Simulation summary

| crystal | symmetry | system | theory | average volume per atom [Å3/atom] | measured |
|---|---|---|---|---|---|
| bcc V | - | pressurized to 6 GPa | DFT-LDA | 12 | V (Im-3m) at ambient pressure: volume 13.86 Å³/atom (diffraction) |
| wurtzite BeO | P63mc | - | DFT (PBE) | 7 | volume 6.90 Å³/atom (diffraction) |
| 3R-CaSi$_2$ | - | pressurized to 2 GPa | r2SCAN meta-GGA | 22 | CaSi2 (P-3m1) at ambient pressure: volume 22.25 Å³/atom (diffraction) |
| BaAlGeH | P3m1, No. 156 | - | DFT (PBEsol) | 21 | volume 21.32 Å³/atom (300 K, diffraction) |
| Sr$_2$PI | R$\bar{3}$m, No. 166 | - | BLYP+D3(BJ) | 33 | - |
| HfZr$_2$C$_3$ | P$\bar{3}$m1, No. 164 | - | PET-OMat-S (machine-learned potential) | 13 | - |
| alpha-WC | - | (10$\bar{1}$0)-plane biaxial strain: +2.25% | r2SCAN meta-GGA | 11 | unstrained WC (P-6m2): volume 10.32 Å³/atom (diffraction) |
| B1 BaS | - | - | DFT (PBEsol) | 32 | volume 32.58 Å³/atom (diffraction) |